crystal, symmetry, case, functional, remark, result, experiment
L12 Pd3Ti, Pm-3m, -, WC, -, Poisson's ratio (Voigt–Reuss–Hill average) 0.292; longitudinal sound speed in the polycrystalline material 5.723 km s⁻¹; transverse acoustic velocity v_T in polycrystalline form 3.104 km s⁻¹; Debye temperature derived from elastic moduli 422.1 K, -
double perovskite barium yttrium niobate, -, -, DFT (PBEsol), -, cell length a 8.409 Å; crystallographic density D_x 6.171 g/cm3; average nearest-neighbor distance 2.208 Å; minimum distance from Ba to its nearest neighbors 2.975 Å; longest Ba–neighbour distance in the first coordination sphere 2.975 Å, "a = 8.434 Å (295 K, powder XRD), density = 6.11 g/cm³"
Ga5Al3N8, Cm, "+2% uniaxial strain along [001], other dimensions held", DFT (PBEsol), -, average nearest-neighbor distance 1.925 Å; minimum distance from Ga to its nearest neighbors 1.939 Å; longest Ga–neighbour distance in the first coordination sphere 1.980 Å, -
HfS3TeW, P3m1, at 2 GPa, PBE+D3(BJ), -, atomic volume 20 A^3/atom, -
CuAl2-type iron distannide, -, spins alternating (001) planes, WC, -, magnetic moment per atom 0.0 μB per atom, -
SnGeSi10, Cm, -1.2% biaxial strain in the (010) plane, GFN1-xTB (tight binding), -, calculated lowest direct bandgap 0.392 eV, -
iridium nickel germanide IrNiGe, P6_3/mmc, -, MACE-MPA-0 (machine-learned potential), -, ΔE_f -0.2 eV per atom, -
α-SnSe, Pnma, -, HSE06@PBE, doubtful, calculated lowest direct bandgap 1.393 eV, "smallest direct gap = 1.07 eV (orthorhombic (GeS-type, Pnma), single crystal, 20 K, photoreflectance)"
cadmium(II) telluride (CdTe), P6_3/mmc, -, PBE+D4, -, ΔE_f -0.2 eV per atom, "CdTe (zincblende, F-43m): formation enthalpy = -22.1 kcal/mol"
WMo, Cmmm, -1.2% biaxial strain in the (001) plane, MACE-MPA-0 (machine-learned potential), -, atomic volume 16 A^3/atom, -
marcasite-type ruthenium ditelluride, -, +2.4% uniaxial strain along [100], DFT (PBE), without LO-TO splitting, ω_max(Γ) 229 cm⁻¹, "unstrained RuTe2 (Pa-3): highest zone-centre phonon = 247 cm⁻¹ (single crystal, 80 K, far-infrared reflectance peak)"
InBi, P4/nmm, +1.5% biaxial strain in the (001) plane, DFT (PBE), -, cell length a 5.045 Å; lattice parameter c 4.915 Å; crystallographic density D_x 8.597 g/cm3; average nearest-neighbor distance 3.180 Å; minimum distance from In to its nearest neighbors 3.180 Å; longest In–neighbour distance in the first coordination sphere 3.903 Å, "unstrained InBi (P4/nmm): a = 4.959, c = 4.84 Å (15 K, quoted from Kubiak and Janczak)"
MgZnO2, R3m, +1.5% biaxial strain in the (0001) plane, WC, -, lowest optical phonon frequency at Γ (imaginary shown as negative) 129.0 cm⁻¹, -
zirconium titanium vanadium nitride ZrTiVN3, P3m1, -, DFT (PBE), -, density of electronic states g(E) within roughly 0.2 eV on either side of the Fermi level 0.499 states/eV per atom, -
AsGaIn3Sb3, Pmm2, -, PBE+D4, doubtful: it includes the strain energy of another functional's geometry, ΔE_f 0.0 eV per atom, -
CsMgF3, Pm-3m, -, TPSS, -, atomic volume 15 A^3/atom, -
cesium silver gallium chloride Cs2AgGaCl6, P4/mmm, -, DFT (PBE), -, density of electronic states g(E) within roughly 0.2 eV on either side of the Fermi level 0.112 states/eV per atom, -
Mo2S3Se, C2/m, -, DFT (LDA), doubtful, electron effective mass 0.56 m_0, -
Ru-Co-Ni compound RuCoNi, P3m1, -, DFT (r2SCAN), -, density of electronic states g(E) within roughly 0.2 eV on either side of the Fermi level 1.141 states/eV per atom; mean Fermi speed 3.234 10⁵ m/s; degree of spin polarisation around E_F -17.81 %; largest local spin magnetic moment μ_spin 1.964 μ_B, -
potassium cadmium phosphide KCd4P3, R-3m, "+3% biaxial strain in the (0001) plane, other dimensions held", DFT (PBEsol), -, energy difference ΔE with respect to the unstrained lattice 16.09 meV/atom; average in-plane stress (σ_xx + σ_yy)/2 (tensile > 0) 3.359 GPa, -
titanium tin oxide TiSn3O6, P4/mmm, on the lattice of TiPb3O6, DFT (LDA), doubtful, electron effective mass 0.69 m_0, -
tripotassium antimonide (K3Sb), P6_3/mmc, -, DFT (LDA), -, shear modulus (VRH average) 8.59 GPa; modulus of elasticity (Hill average) 22.02 GPa; second-order elastic constant C11 32.89 GPa; second-order elastic constant C12 14.71 GPa; second-order elastic constant C13 5.33 GPa, -
calcium lead titanium oxide CaPbTi2O6, P4mm, +1.2% uniaxial strain along [110], DFT (PBEsol), -, atomic volume 12 A^3/atom, -
gold (Au), -, -, DFT (LDA), -, density of electronic states g(E) within roughly 0.2 eV on either side of the Fermi level 0.280 states/eV per atom; mean Fermi speed 13.46 10⁵ m/s; shear modulus (VRH average) 25.23 GPa; modulus of elasticity (Hill average) 72.56 GPa; second-order elastic constant C11 213.7 GPa; second-order elastic constant C12 186.0 GPa, "shear modulus = 27 GPa (approximate value), Young's modulus = 80 GPa (fcc, 298 K), C11 = 186 GPa (single crystal, 298 K, adiabatic), C12 = 157 GPa (fcc)"